Calculated properties

K₂NiO₂, slab cut parallel to the (110) plane, about 11 Å thick
functional: GGA-PBEsol
lattice parameter a: 5.539 Å
cell length b: 12.62 Å
nearest-neighbor distance averaged over all atoms: 2.082 Å
distance between the outermost atomic planes: 8.275 Å

Ti₃Fe₂Zn (#123)
functional: r2SCAN meta-GGA
lattice parameter a: 2.965 Å
unit-cell edge length c: 9.226 Å
calculated density: 6.566 g cm⁻³
nearest-neighbor distance averaged over all atoms: 2.573 Å
average bond length from Fe to its 8 closest atoms: 2.555 Å

CaPdIn₄ (#11)
functional: r2SCAN meta-GGA
lattice parameter a: 4.501 Å
cell length b: 7.540 Å
unit-cell edge length c: 8.653 Å

γ′-Co₄N, Sb_Co (12-fold site), 1 in 28
functional: r2SCAN meta-GGA
lattice parameter a: 3.728 Å
⟨d⟩ from the doped site to its 12 NNs: 2.685 Å
per-atom volume change ΔV/V0: 1.879 %

rock-salt SnTe (Fm-3m)
functional: GGA-PBEsol
lattice parameter a: 6.292 Å
observed: a = 6.31 Å (single crystal, single-crystal X-ray diffraction)

Cs₂VF₄ (#139), S_F (next to 1 V), 1 in 20
functional: r2SCAN meta-GGA
remark: not the ground state
lattice parameter a: 4.260 Å
unit-cell edge length c: 15.26 Å
per-atom volume change ΔV/V0: 3.471 %

CrTi₂Ge₂ (#127), W_Ti, 1 in 12
functional: r2SCAN meta-GGA
lattice parameter a: 6.411 Å
unit-cell edge length c: 3.608 Å
⟨d⟩ from the doped site to its 6 NNs: 2.638 Å
per-atom volume change ΔV/V0: -0.233 %

CaRuZn (#12), Hf_Ca, 1 in 12
functional: r2SCAN meta-GGA
lattice parameter a: 9.246 Å
cell length b: 5.384 Å
unit-cell edge length c: 5.172 Å
⟨d⟩ from the doped site to its 16 NNs: 3.108 Å
per-atom volume change ΔV/V0: -1.019 %

Nb5Ge (Cmmm)
functional: r2SCAN meta-GGA
lattice parameter a: 4.432 Å
cell length b: 13.61 Å
unit-cell edge length c: 3.475 Å

4H-Ge (#194), Cl_Ge (site 2 of 2), 1 in 72
functional: r2SCAN meta-GGA
lattice parameter a: 4.007 Å
unit-cell edge length c: 13.25 Å
⟨d⟩ from the doped site to its 4 NNs: 2.761 Å
per-atom volume change ΔV/V0: 0.988 %

PtPdSi₄ (#166)
functional: r2SCAN meta-GGA
lattice parameter a: 4.080 Å
unit-cell edge length c: 19.96 Å
calculated density: 7.165 g cm⁻³
nearest-neighbor distance averaged over all atoms: 2.493 Å
minimum interatomic distance: 2.490 Å

BaAgBi (#194), La_Ba, 1 in 8
functional: r2SCAN meta-GGA
lattice parameter a: 4.992 Å
unit-cell edge length c: 9.088 Å
⟨d⟩ from the doped site to its 12 NNs: 3.594 Å
per-atom volume change ΔV/V0: -2.266 %